Calculated properties

At the SevenNet-l3i5 (machine-learned potential) level, CoGeIrSi (P21, No. 4) shows a formation energy of -0.42 eV per atom.
At the optB88-vdW level, a (001)-cut slab of SrS (strontium sulfide) (approximately 9 Å thick, with Ca on the outermost Sr sites) shows an electron affinity of 2.26 eV.
According to vdW-DF, the (010) GeO4Sn surface (Cmmm, No. 65) (6.6 Å slab) has a calculated smallest direct gap of 1.397 eV.
According to r2SCAN meta-GGA, the (111) face of Pd (palladium) (4.5 Å slab) (remark: doubtful: it includes the strain energy of another functional's geometry) has a surface energy of 1.52 J/m². Experiment gives Pd (fcc, Fm-3m) a mean surface energy of 2.1 J/m².
At the DFT (PBEsol) level, a (10-10)-cut slab of Sr (strontium) (approximately 11 Å thick, with Pb on the outermost Sr sites) (remark: doubtful: the average over energy may be far from the value at the Fermi level itself, and can even change the other way) shows a density of states within about 0.2 eV of the Fermi level of 1.128 states/eV per atom.
At the PBE+D3(BJ) level, the (001) orthorhombic CuO2Sr surface (5.9 Å slab) shows a surface energy of 1.21 J/m².
According to DFT-LDA, a nanosheet of Bi3SbTe6 (Pm, No. 6) (layer number N = 1) (remark: doubtful: it includes the strain energy of another functional's geometry) has a formation energy of -0.12 eV per atom.
According to HSE06 hybrid DFT, the (010) anticotunnite sodium sulfide surface (8.6 Å slab) has a calculated smallest direct gap of 2.765 eV.
At the DFT (PBEsol) level, Ba2HfPbO6 (P4/mmm) shows a lattice constant a of 4.217 Å, a lattice constant c of 8.410 Å, a density of 8.397 g/cm³, a mean distance to the nearest neighbour of 2.260 Å and a mean distance from Hf to its 6 nearest neighbours of 2.087 Å.
At the PBE+D3(BJ) level, a neutral native N interstitial (N_i) in GaN (gallium nitride) (supercell size: 36 atoms, chemical potential limit: Ga-rich) (remark: doubtful: it includes the strain energy of another functional's geometry) shows a formation energy of 6.45 eV.
At the DFT-LDA level, As substituting for Se in Tl3VSe4 (I-43m) (1 in 16) shows a net spin moment of the cell of 0.998 μB and a largest spin moment on one atom of 0.353 μB.
At the EAM (force field) level, D023 zirconium trialuminide shows a volume of 18.5 Å³ per atom. When ZrAl3 (I4/mmm) is measured, the volume is 17.26 Å³/atom (diffraction).
At the AM05 level, the (100) GaN2Sc surface (Pmn21, No. 31) (10.0 Å slab) (remark: doubtful: it includes the strain energy of another functional's geometry) shows a surface energy of 1.38 J/m².
At the DFT (PBE) level, a nanosheet of MnPS3 (manganese phosphorus trisulfide) (remark: not the ground state) shows a net magnetic moment of 0.96 μB per atom.
At the DFT (PBEsol) level, the (11-20) Ge3Si surface (P3m1, No. 156) (hydrogen-terminated film, 11.9 Å thick) shows a surface energy relative to the bulk and H2 molecules of 0.320 J/m².
According to HSE06@PBE, a nanosheet of Hf2S4Te2Zr (C2/m, No. 12) (layer number N = 1) has a calculated smallest direct gap of 2.039 eV.
At the DFT (PBE) level, N substituting for S (site 3 of 3) in Sn2S3Se (Imm2) (1 in 12) shows a net spin moment of the cell of 0.998 μB and a largest spin moment on one atom of 0.533 μB.
According to DFT (PBEsol), the neutral C vacancy (V_C) (site 1 of 3) in C3GeSi3Sn (P3m1, No. 156) (32-atom supercell, -1.5% in-plane biaxial strain, (0001)-oriented in the ordered crystal's frame, pure-element reservoirs) has a formation energy of -1.43 eV.
According to r2SCAN meta-GGA, S substituting for N (site 1 of 6) in Hf2TiNb3N6 (P3m1) (1 in 24) has a density of states within about 0.4 eV of the Fermi level of 0.306 states/eV per atom.
According to DFT-LDA, TiVO4 (Cmmm) has a net magnetic moment of 0.17 μB per atom.
According to DFT-LDA, the (001) surface of Al (Fm-3m) (14.1 Å film) has a surface energy of 1.16 J/m². When Al (Fm-3m) is measured, the mean surface energy is 0.98 J/m² (solid-vapor surface).
According to PBE0@PBE, the (11-20) PbSeSnTe surface (R3m, No. 160) (6.7 Å slab) has a calculated smallest direct gap of 1.808 eV.
At the r2SCAN+rVV10 level, a nanosheet of MoSe4W (C2/m, No. 12) (2 ML) shows a hole mass (harmonic mean over directions) of 1.341 m_e.
At the DFT-LDA level, Al3Ga5N3Sb5 (P3m1, No. 156) shows a volume of 20.9 Å³ per atom.